CdSSeSn, free-standing 2D crystal
functional: HSE06
theoretical band gap: 1.04 eV

PbSb2O6 (P-31m), +1% biaxial strain in the (11-20) plane
functional: r²SCAN0
remark: doubtful: the step to a band edge, which was taken from another method's bands, may not hold here
theoretical band gap: 4.27 eV
measured: unstrained PbSb2O6 (P-31m): band gap 3.54 eV (powder, UV-vis diffuse reflectance)

lutetium fluoride (LuF₃) (P-3m1), -3.6% [0001] uniaxial strain
functional: r2SCAN
theoretical band gap: 7.08 eV

PTeSbSe2, sheet
functional: PBE
remark: doubtful: the gap is so narrow that the bands may be crossed or inverted
theoretical band gap: 0.11 eV